Computed values

Crystal; Space group; Case; Functional; Result; experimental value
elpasolite dipotassium sodium aluminum hexafluoride; -; -; DFT (PBE); V/N 14.1 Å3/atom; volume 13.36 Å³/atom (diffraction)
ordered Rb₀.₅Li₀.₅Br; Cmcm, No. 63; -; r2SCAN+rVV10; bulk modulus K 19 GPa; -
(BCl₃)(BrCl); Cm, No. 8; -; r2SCAN+D4; magnetization M 0.00 μB/atom; -
CrVO₃; R3̄, No. 148; double counting: following, kelvin: 600; PBEsol+DMFT at 600 K; proportion of states on the magnetic ions at the poorer edge of the DMFT band gap, defined as 0 if the gap is absent or set by a broad band 83 %; -
PbBiO2Cl; Cmcm; -; HSE06+D3; formation energy -1.32 eV per atom; -
CsCuTe; Pnma, No. 62; -; r2SCAN meta-GGA; formation energy -0.71 eV per atom; -
Ba₂TcO₄; Pbam, No. 55; -; HSE06 hybrid DFT; calculated electronic band gap 2.49 eV; -
NaAuBr₄; P4̄2c, No. 112; -; HSE06 hybrid DFT; calculated electronic band gap 2.22 eV; -
Mg₂Ni₄GaSn; P4/mmm, No. 123; -; r2SCAN meta-GGA; formation energy -0.26 eV per atom; -
La3TiSb5; P63/mcm; -; r2SCAN meta-GGA; "ρ_calc 7.05 g/cc; formation energy with respect to competing phases -1 meV per atom; cohesive energy (E_coh) 4.41 eV per atom; total density of states (TDOS) at EF 0.31 per eV per atom"; -
AuTeI; P2₁/c, No. 14; -; HSE06 hybrid DFT; calculated electronic band gap 1.42 eV; optical gap 0.9 eV (approximate value, spectral reflectance)
K2MgPb; Cmcm; -; r2SCAN meta-GGA; V/N 40.0 Å3/atom; -
U2RuC2; I4/mmm; anion: C; r2SCAN meta-GGA; hydrolysis reaction energy ΔE for CH₄ generation -3.28 eV per H₂O; -
holmium monosulfide (HoS); Fm3̄m, No. 225; -; DFT (PBE); formation energy -1.98 eV per atom; -
LuPdZn; P6̄2m, No. 189; -; DFT (PBE); magnetization M 0.00 μB/atom; -
Pr₂MgO₄; Pbam, No. 55; -; r2SCAN meta-GGA; formation energy -3.26 eV per atom; -
LaFeI₃Cl₃; R3, No. 146; -; r2SCAN+rVV10; calculated electronic band gap 0.86 eV; -
Mn3Co6Ge2As; Immm; -; r2SCAN meta-GGA; V/N 11.6 Å3/atom; -
SrCa2Cl6; Immm; -; HSE06 hybrid DFT; calculated Eg^dir 6.43 eV; -
K₂PtO₃; C2/m, No. 12; -; DFT (PBE); "ρ_calc 6.08 g/cc; formation energy with respect to competing phases 68 meV per atom; cohesive energy (E_coh) 3.73 eV per atom"; -
AgBaLaTe₃; Cmcm, No. 63; -; HSE06 hybrid DFT; calculated Eg^dir 1.84 eV; -
(110)-oriented Ti₃MoAl₂ surface; I4/mmm, No. 139; -; r2SCAN meta-GGA; surface energy 2.37 J m⁻²; -
Rb₂Mn₂Co₂H₁₃; Imm2, No. 44; -; r2SCAN meta-GGA; "maximum magnetic moment on an individual atom 3.08 Bohr magnetons; magnetisation μ0M 0.60 T; magnitude of the spin polarisation P at the Fermi energy 100 %; energy change from FM to the most stable non-FM ordering 38 meV per magnetic atom"; -
spinel zinc cobaltite; -; temperature: 1200; PET-MAD corrected by r2SCAN+U; "mean linear thermal expansion coefficient from 300 to 1200 K by molecular dynamics with a DFT-corrected potential 8.1 ppm/K; highest minus lowest linear CTE along the crystallographic axes (300 to 1200 K, molecular dynamics with a DFT-corrected force field) 0.0 ppm/K; magnitude of the average coefficient of linear thermal expansion between 300 and 1200 K 8.1 ppm/K"; -
TlHgSeS; C2, No. 5; -; r2SCAN+rVV10; magnetization M 0.00 μB/atom; -
moly disilicide (MoSi₂); F222, No. 22; -; DFT (PBE); formation energy -0.47 eV per atom; MoSi2 (I4/mmm): formation enthalpy -31 kcal/mol (298 K)
Mg₂Pd₃AgCd₂; P4/mmm, No. 123; -; r2SCAN meta-GGA; "ρ_calc 8.68 g/cc; formation energy with respect to competing phases 1 meV per atom; cohesive energy (E_coh) 3.08 eV per atom; total density of states (TDOS) at EF 0.34 per eV per atom"; -
Ba₂CuRuO₆; I4/mmm, No. 139; -; r2SCAN meta-GGA; formation energy -1.86 eV per atom; -
K₂MgPdF₆; P4/mmm, No. 123; -; r2SCAN meta-GGA; "maximum magnetic moment on an individual atom 1.20 Bohr magnetons; magnetisation μ0M 0.00 T; energy change from FM to the most stable non-FM ordering -364 meV per magnetic atom"; -
Ca3N2; Ia-3; -; r2SCAN+rVV10; V/N 18.4 Å3/atom; -
Ti₂Te₃I; P3̄m1, No. 164; -; r2SCAN+rVV10; "maximum magnetic moment on an individual atom 0.62 Bohr magnetons; magnetisation μ0M 0.07 T; magnitude of the spin polarisation P at the Fermi energy 79 %; energy change from FM to the most stable non-FM ordering 3 meV per magnetic atom"; -
SrZrF6; Cmme; -; PBE0; formation energy -4.04 eV per atom; -